First-principles data

[DFT-HSE06] α-NaAlO2 (space group R-3m): theoretical direct gap E_g^dir = 6.86 eV
[r2SCAN0] ThZrO₄ (space group No. 13): theoretical direct gap E_g^dir = 7.30 eV, theoretical band gap in the presence of spin-orbit coupling = 7.14 eV, density = 7.97 g/cm³, energy relative to the most stable decomposition products = 42 meV atom⁻¹
[DFT-HSE06] As2S3 (space group Ia-3): theoretical direct gap E_g^dir = 2.64 eV; vs lab value: As2S3 (phase not stated): smallest direct gap = 2.9 eV (single crystal, 10 K, strong direct-transition edge, optical absorption)
[HSEsol] Hf2N2Po (space group C2/c): theoretical direct gap E_g^dir = 1.43 eV, theoretical band gap in the presence of spin-orbit coupling = 0.98 eV, density = 10.62 g/cm³, energy relative to the most stable decomposition products = 57 meV atom⁻¹
[DFT-HSE06] IrAl (space group No. 198): theoretical direct gap E_g^dir = 0.40 eV, theoretical band gap in the presence of spin-orbit coupling = 0.00 eV
[DFT-HSE06] Li2Ba4OF8 (space group P4/mmm): theoretical direct gap E_g^dir = 4.40 eV, theoretical band gap in the presence of spin-orbit coupling = 4.29 eV
[DFT-HSE06] RbMg₆(BF₄)F₁₂ (space group No. 12): theoretical direct gap E_g^dir = 8.66 eV
[DFT-HSE06] Lu₃Ga₅O₁₂ garnet: theoretical direct gap E_g^dir = 5.21 eV; vs lab value: optical gap = 5.53 eV (295 K, absorption onset)
[DFT-HSE06] ordered Hg₀.₂₅Zn₀.₇₅O (space group No. 31): theoretical direct gap E_g^dir = 1.27 eV, theoretical band gap in the presence of spin-orbit coupling = 1.25 eV, density = 7.27 g/cm³, energy relative to the most stable decomposition products = 55 meV atom⁻¹
[DFT-HSE06] Ba2LuGaSe5 (space group Cmc21): theoretical direct gap E_g^dir = 2.01 eV, theoretical band gap in the presence of spin-orbit coupling = 1.86 eV, density = 5.74 g/cm³, energy relative to the most stable decomposition products = 8 meV atom⁻¹
[DFT-HSE06] rhombohedral BiAlO₃: theoretical direct gap E_g^dir = 4.22 eV, theoretical band gap in the presence of spin-orbit coupling = 3.82 eV, density = 8.49 g/cm³, energy relative to the most stable decomposition products = 70 meV atom⁻¹; vs lab value: density = 8.201 g/cm³ (perovskite, from unit-cell volume)
[DFT-HSE06] Bi₃InS₆ (space group No. 160): theoretical direct gap E_g^dir = 1.46 eV, theoretical band gap in the presence of spin-orbit coupling = 0.82 eV
[r2SCAN+U+rVV10] Fe₅O₆ (space group No. 1): theoretical direct gap E_g^dir = 0.60 eV
[DFT-HSE06] HfTiSe₃S (space group No. 6): theoretical direct gap E_g^dir = 0.73 eV, theoretical band gap in the presence of spin-orbit coupling = 0.45 eV, density = 5.31 g/cm³, energy relative to the most stable decomposition products = 26 meV atom⁻¹
[DFT-HSE06] wurtzite BAs (space group No. 186): theoretical direct gap E_g^dir = 3.00 eV, theoretical band gap in the presence of spin-orbit coupling = 1.69 eV, density = 5.25 g/cm³, energy relative to the most stable decomposition products = 24 meV atom⁻¹; vs lab value: BAs (F-43m): smallest direct gap = 4.12 eV (298 K, ellipsometry), density = 5.22 g/cm³; BAs (zincblende, F-43m): band gap = 1.82 eV
[DFT-HSE06] Y₃Al₃V₂O₁₂ (space group No. 230): theoretical direct gap E_g^dir = 3.23 eV, density = 4.73 g/cm³, energy relative to the most stable decomposition products = -11 meV atom⁻¹
[DFT-HSE06] Li2BiSbO6 (space group C2): theoretical direct gap E_g^dir = 3.50 eV, theoretical band gap in the presence of spin-orbit coupling = 3.41 eV, density = 5.99 g/cm³, energy relative to the most stable decomposition products = 42 meV atom⁻¹
[DFT-HSE06] CuAlTe₂ (space group No. 122): theoretical direct gap E_g^dir = 2.20 eV; vs lab value: band gap = 2.06 eV (approximate)
[DFT-HSE06] YB₃O₆ (space group No. 4): theoretical direct gap E_g^dir = 7.01 eV
[DFT-HSE06] Zn(N₃)₂ (space group No. 5): theoretical direct gap E_g^dir = 5.30 eV, density = 2.36 g/cm³, energy relative to the most stable decomposition products = 483 meV atom⁻¹
[DFT-HSE06] RbAt (space group Pm-3m): theoretical direct gap E_g^dir = 3.70 eV
[rev-vdW-DF2] BiTcO₅ (space group No. 2): theoretical direct gap E_g^dir = 1.73 eV
[DFT-HSE06] Cd₂Sn₂SbAs₃ (space group No. 5): theoretical direct gap E_g^dir = 0.18 eV
[DFT-HSE06] GeAs₄Te₇ (space group No. 164): theoretical direct gap E_g^dir = 0.63 eV, theoretical band gap in the presence of spin-orbit coupling = 0.28 eV
[DFT-HSE06] trechmannite (AgAsS₂): theoretical direct gap E_g^dir = 2.48 eV; vs lab value: AgAsS2 (phase not stated): smallest direct gap = 2.14 eV (293 K, photoconductivity spectral maximum)
[DFT-HSE06] AlF₃ (space group No. 62): theoretical direct gap E_g^dir = 9.14 eV; vs lab value: AlF3 (R-3c): band gap = 11.0 eV (approximate value)
[DFT-HSE06] scheelite-type PbWO₄: theoretical direct gap E_g^dir = 4.55 eV, theoretical band gap in the presence of spin-orbit coupling = 4.17 eV; vs lab value: optical gap = 4.3 eV (exciton peak from polarized reflectivity), optical gap = 3.8 eV (Urbach fit of room-temperature absorption edge)
[DFT-HSE06] ordered In₀.₅Ga₁.₅O₃ (space group No. 8): theoretical direct gap E_g^dir = 3.62 eV, theoretical band gap in the presence of spin-orbit coupling = 3.36 eV, density = 5.93 g/cm³, energy relative to the most stable decomposition products = 94 meV atom⁻¹; vs lab value: In0.5Ga1.5O3 (alloy): band gap = 4.55 eV (film); In0.5Ga1.5O3 (alloy, monoclinic beta-Ga2O3 type (dominant), C2/m): band gap = 4.55 eV (film)
[HSEsol] LiCuCdSiS₄ (space group No. 82): theoretical direct gap E_g^dir = 3.27 eV, theoretical band gap in the presence of spin-orbit coupling = 3.21 eV, density = 3.64 g/cm³, energy relative to the most stable decomposition products = 24 meV atom⁻¹
[DFT-HSE06] K₄WO₅ (space group No. 79): theoretical direct gap E_g^dir = 4.97 eV
[DFT-HSE06] SnV₂Br₆ (space group No. 163): theoretical direct gap E_g^dir = 3.23 eV
[r2SCAN+U+rVV10] Cu₃TaO₄ (space group No. 15), spin-paired calculation: theoretical direct gap E_g^dir = 2.09 eV